Computed values

GFN1-xTB (tight binding) predicts that C (P43212) has a C44 of 509.7 GPa, a Voigt-Reuss-Hill Poisson ratio ν_VRH of 0.117, an empirically estimated Vickers hardness of 77.15 GPa, a longitudinal sound speed in the polycrystalline material of 17.90 km/s, a transverse elastic wave velocity in the polycrystal of 11.79 km/s and a ΘD (elastic) of 2187 K. Experiment gives C (diamond, Fd-3m) a Poisson's ratio of 0.068 (isotropic-solid value), a Knoop hardness of 8000 kgf/mm², or 78.45 GPa (natural), a longitudinal speed of sound of 17.5 km/s, a transverse speed of sound of 12300 m/s and a Debye temperature of 1860 K (approximate value).
DFT (PBEsol) gives SSbSc (#129) (uniaxial strain ∥ [001]: +4.5%, transverse dimensions constant) a density of states within about 0.2 eV of the Fermi energy of 0.133 states/eV per atom, a strain energy of 17.21 meV/atom and a σ (uniaxial, tension positive) of 5.465 GPa.
rev-vdW-DF2 gives C₄H₂₀B₄I₂N₂O₆ (#2) (pressurized to 3 GPa) (remark: doubtful) a CBM effective mass of 7.33 m_e.
r2SCAN meta-GGA predicts that Hf4MoCN4 (I4mm) has a calculated density of 12.75 g/cm^3, a mean NN distance of 2.218 Å, a cell parameter a of 3.176 Å, a unit-cell edge length c of 22.67 Å and an average distance from the Mo site to its 6 nearest neighbors of 2.255 Å.
HSE06+D3(BJ) predicts that C18H8N4O2 (C2/m) has a calculated Eg of 2.81 eV.
r2SCAN+D3(BJ) gives C₁₆H₂₂Br₆F₂N₂Sn (#2) an atomic volume of 12.3 Å³ per atom. Experiment gives it a volume of 12.91 Å³/atom (296 K, diffraction).
HSE06 hybrid DFT gives Cu₃PSe₄ (#31) (uniaxial strain ∥ [100]: +3%, transverse dimensions constant) (remark: doubtful: the result may owe much to the strain of another method's geometry) a calculated Eg of 1.05 eV. In the lab, unstrained Cu3PSe4 (Pmn21) shows a band gap of 1.4 eV (powder, 295 K, diffuse reflectance).
DFT (PBEsol) gives AlPd₂Y (#194) (under biaxial strain of +1% in the (0001) plane) an atomic volume of 18.5 Å³ per atom.
CHGNet 0.3.0 (machine-learned potential) gives Al₆AsNP₄ (#156) (pressurized to 6 GPa) (remark: doubtful: it relaxed to a cell whose proportions differ from the given one's by over 8%) an atomic volume of 18.1 Å³ per atom.
HSEsol predicts that F₄Tl₂Zn (#139) (under biaxial strain of -1% in the (001) plane) has a calculated direct band gap of 4.731 eV and a median photon energy of the optical transitions of 8.673 eV.
PET-OMat-S (machine-learned potential) predicts that Co₆PdPtSi₄ (#6) has an E_form of -0.45 eV per atom.
TPSS predicts that Au₆GeSr₂ (#225) has a density of states within about 0.2 eV of the Fermi energy of 0.325 states/eV per atom.
MACE-MPA-0 (machine-learned potential) predicts that Ag₂BeSe₄Sn (#82) (remark: without LO-TO splitting) has a maximum zone-center phonon frequency (no LO-TO splitting) of 459 cm-1.
GFN1-xTB (tight binding) predicts that ordered Si₀.₅Ge₀.₅ (#115) (under biaxial strain of +1.5% in the (100) plane) has a strain energy of 4.699 meV/atom and an average in-plane stress (σxx + σyy)/2 (tensile > 0) of 2.124 GPa.
HSE06 hybrid DFT predicts that As₂BaZn₂ (#164) (under biaxial strain of -1% in the (0001) plane) has a calculated direct band gap of 0.936 eV and a median photon energy of the optical transitions of 3.888 eV.
PET-OMAD-S (machine-learned potential) gives Hg4SSe2Te (P2/m) an atomic volume of 23.3 Å³ per atom.
HSE12s predicts that Co₃Ge₃Pd₂ (#156) has a net magnetic moment μ of 0.81 μB/atom.
r2SCAN meta-GGA gives Al₈Ni₃Rh₃Ru₂ (#99) a density of states within about 0.4 eV of the Fermi energy of 0.289 states/eV per atom and an energy relative to the P4/mmm ordering with 50% unlike pairs of -7.185 meV/atom.
TM predicts that Nb₂ScTa₆ (#164) has a calculated Eg of 0.00 eV.
HSE06 hybrid DFT predicts that S₂Se₆Sn₃W (#156) has a calculated Eg of 0.00 eV.
HSE06 hybrid DFT predicts that CN (#58) (pressurized to 8 GPa) has a maximum first-shell N–neighbour separation r_max of 1.458 Å and a ΔV/V0 of -2.081 %.
DFT-LDA gives V2Cr2Al5 (Immm) (+1% biaxial strain in the (001) plane) a net magnetic moment μ of 0.22 μB/atom.
TPSS gives AsFSr (#63) (remark: doubtful: the k-mesh, or the interpolation on it, may be too coarse) a density of states within about 0.2 eV of the Fermi energy of 0.135 states/eV per atom.
PET-OMAD-S (machine-learned potential) predicts that InGa4P2As3 (Imm2) has an E_form of -0.30 eV per atom.